First-principles data

[DFT (PBE)] beta-Si3N4 in P63/m, (0001) surface, 7.3 Å film: mean nearest-neighbour distance = 1.686 angstrom, separation of the film's two opposite outermost atomic planes = 6.410 angstrom, shortest nearest-neighbor distance = 1.612 angstrom
[LAK] zinc-blende GaSb(1 1 0) surface in F-43m, No. 216, t_film = 10.8 Å: VBM depth below vacuum = 4.6 eV; vs experimental value: ionisation energy = 4.91 eV ((110) face)
[r2SCAN+D3(BJ)] ordered Sn₀.₅Ge₀.₅S₂ in P2/m, No. 10, 2D form, number of layers: 1 (remark: doubtful: it includes the strain energy of another functional's geometry): cleavage energy = 0.3 J/m2
[r2SCAN meta-GGA] CoNiAl₂ intermetallic in P4/mmm, No. 123, (1 1 0) surface plane, t_film = 8.0 Å: mean nearest-neighbour distance = 2.416 angstrom, separation of the film's two opposite outermost atomic planes = 6.194 angstrom, shortest nearest-neighbor distance = 2.372 angstrom
[HSE06@PBE] GeSe₂(1 0 0) surface in Fdd2, No. 43, t_film = 9.8 Å: conduction band minimum below the vacuum level = 4.1 eV
[PET-MAD-S 1.6 (machine-learned potential)] niobium tungsten silicide NbW₂Si₆ in C2/m, No. 12, (1 0 0) surface plane, t_film = 8.0 Å: E_surf = 2.1 J/m2
[r2SCAN+D3(BJ)-ATM] CdHgBe2S4 in P3m1, (11-20) surface, 3.7 Å film (remark: doubtful: it includes the strain energy of another functional's geometry): E_surf = 0.2 J/m2
[DFT (PBEsol)] IrCo₃Ni₂ intermetallic in P-3m1, No. 164, (10-10) surface plane, t_film = 6.6 Å: work function φ = 4.9 eV
[r2SCAN meta-GGA] YMnAl, (100) film, about 10 Å thick (on the ordered crystal's own axes) (remark: doubtful): work function φ = 3.7 eV
[PBE+D3(BJ)] tungsten molybdenum rhenium sulfide WMo₂ReS₈ in Pmm2, No. 25, neutral tungsten self-interstitial (Wᵢ), 24-atom supercell (remark: doubtful: the cells may differ in a second way, such as a distortion that only some of them made, so their differences needn't come from the stated change): density of states within about 0.4 eV of the Fermi energy = 0.236 states/eV per atom
[optB88-vdW] platinum sulfide PtS₂ in P-3m1, No. 164 (remark: doubtful: it relaxed to a cell whose proportions differ from the given one's by over 8%): E_form = -0.6 eV per atom; vs experimental value: formation enthalpy = -26.4 kcal/mol (298 K)
[PET-MAD-S 1.6+D3(BJ) (machine-learned potential)] ordered Sb₂S₁.₅Te₁.₅, neutral sulfur vacancy (V_{S}) (3-fold site) in a sheet, 20-atom supercell, elemental reference states: defect formation enthalpy ΔH_f = 1.3 eV
[DFT (PBEsol)] alpha-quartz GeO₂(0001) surface, t_film = 5.7 Å: VBM depth below vacuum = 8.1 eV
[DFT (PBEsol)] iron molybdenum silicide FeMoSi₂ in P2₁, No. 4: density of states within about 0.2 eV of the Fermi energy = 0.780 states/eV per atom, DOS spin polarization near E_F = 3.55 %, largest atomic spin magnetic moment = 0.268 Bohr magnetons
[r2SCAN meta-GGA] face-centered cubic Zr(0 0 1) surface, t_film = 8.9 Å: work function φ = 4.0 eV; vs experimental value: Zr (P63/mmc): work function = 4.05 eV (thermionic)
[PET-OMat-S+D3(BJ) (machine-learned potential)] ordered As₂S₁.₅Se₁.₅ in Cm, No. 8: E_form = -0.2 eV per atom